{"compound": "zinc telluride", "space_group": "Cmcm", "method": "DFT-PBE", "D(E) averaged from about 0.4 eV below to about 0.4 eV above EF [states/eV per atom]": 0.278}
{"compound": "Cu2GaVSe4", "space_group": "I-4", "method": "DFT-PBEsol", "remark": "doubtful: the gap is so narrow that the bands may be inverted", "hole eff. mass (directional harmonic avg.) [m_e]": 1.016}
{"compound": "RbK2FeO3", "space_group": "C2/m", "method": "PBE+U", "formation enthalpy [eV atom⁻¹]": -1.63}
{"compound": "BaSrZrRuO6", "space_group": "Pmmm", "method": "MACE-MPA-0 (machine-learned potential)", "bulk modulus K [GPa]": 158}
{"compound": "NaSb3O9", "space_group": "P6/mmm", "method": "DFT-PBEsol", "remark": "doubtful", "D(E) averaged from about 0.4 eV below to about 0.4 eV above EF [states/eV per atom]": 0.509}
{"compound": "BAl2P2As", "space_group": "Imm2", "method": "DFT-PBEsol", "remark": "doubtful", "me* [m_e]": 0.33}
{"compound": "Lu2YN3", "space_group": "Immm", "method": "SevenNet-0 (machine-learned potential)", "bulk modulus K [GPa]": 157}
{"compound": "δ-niobium nitride", "method": "DFT-PBEsol", "remark": "without LO-TO splitting", "highest Γ-point phonon frequency [1/cm]": 409}
{"compound": "spinel cadmium gallate", "space_group": "Fd-3m", "system": "+0.5% biaxial strain in the (001) plane", "method": "DFT-PBEsol", "elastic strain energy [meV per atom]": 0.151, "average in-plane stress (tensile positive) [GPa]": 0.617}
{"compound": "Mg3Cd3SeTe5", "space_group": "P3m1", "system": "+3.6% biaxial strain in the (10-10) plane", "method": "DFT-PBEsol", "me* [m_e]": 0.11}
{"compound": "Nb5V2C3N4", "space_group": "Imm2", "system": "-1.2% biaxial strain in the (001) plane", "method": "PET-OMAD-S (machine-learned potential)", "elastic strain energy [meV per atom]": 4.885, "average in-plane stress (tensile positive) [GPa]": -6.392}
{"compound": "B2 IrAl", "method": "DFT-PBE", "cell volume per atom [A^3/atom]": 13.7}
{"compound": "TiWO5", "space_group": "Pmn2_1", "system": "+1.2% biaxial strain in the (001) plane", "method": "PET-OMAD-S (machine-learned potential)", "elastic strain energy [meV per atom]": 2.949, "average in-plane stress (tensile positive) [GPa]": 2.950}
{"compound": "CdZnSSe", "space_group": "P3m1", "system": "+2.4% uniaxial strain along [0001]", "method": "DFT-PBEsol", "lowest optical-branch frequency at the BZ center (negative for an imaginary mode) [1/cm]": 47.59}
{"compound": "Co4NiSi10", "space_group": "Immm", "system": "+5.4% shear strain between [100] and [001]", "method": "LAK", "D(E) averaged from about 0.4 eV below to about 0.4 eV above EF [states/eV per atom]": 0.262}
{"compound": "GeSiO4", "space_group": "Cmmm", "system": "+1% biaxial strain in the (001) plane", "method": "mBJ", "me* [m_e]": 0.39}
{"compound": "NaLaZr2O6", "space_group": "I-42m", "method": "DFT-PBE", "theoretical density [g/cm3]": 5.299, "average nearest-neighbor distance ⟨dNN⟩ [Å]": 2.195, "lattice parameter a [Å]": 5.736, "cell parameter along the c axis [Å]": 8.388, "average distance from the Zr site to its 6 nearest neighbors [Å]": 2.102}
{"compound": "FeIrP", "space_group": "Amm2", "system": "-1% biaxial strain in the (001) plane", "method": "DFT-PBE", "maximum distance from Ir to its first-shell neighbors [Å]": 3.103, "lattice strain Δd/d0 of the (001) planes [%]": 1.277}
{"compound": "CuAu-type InGaP2", "method": "DFT-PBE", "theoretical density [g/cm3]": 4.346, "average nearest-neighbor distance ⟨dNN⟩ [Å]": 2.449, "lattice parameter a [Å]": 4.042, "cell parameter along the c axis [Å]": 5.763, "average distance from the P site to its 4 nearest neighbors [Å]": 2.484}
{"compound": "HfGeO4", "space_group": "Pmmn", "method": "DFT (LDA)", "remark": "doubtful", "hole eff. mass (directional harmonic avg.) [m_e]": 3.266}
{"compound": "SbGaNP", "space_group": "Pm", "system": "-0.75% uniaxial strain along [001]", "method": "DFT-PBEsol", "D(E) averaged from about 0.2 eV below to about 0.2 eV above EF [states/eV per atom]": 0.120, "elastic strain energy [meV per atom]": 0.210, "σ (uniaxial, tension positive) [GPa]": -0.455}
{"compound": "Ge3N4", "space_group": "P31c", "system": "+3% biaxial strain in the (0001) plane", "method": "DFT (LDA)", "lattice strain Δd/d0 of the (0001) planes [%]": -1.901}
{"compound": "In5P3As2", "space_group": "I-4m2", "method": "PET-MAD-S 1.6 (machine-learned potential)", "formation enthalpy [eV atom⁻¹]": -0.37}
{"compound": "hcp cobalt", "method": "DFT-PBE", "cell volume per atom [A^3/atom]": 10.9, "measured": "volume 11.07 Å³/atom (diffraction)"}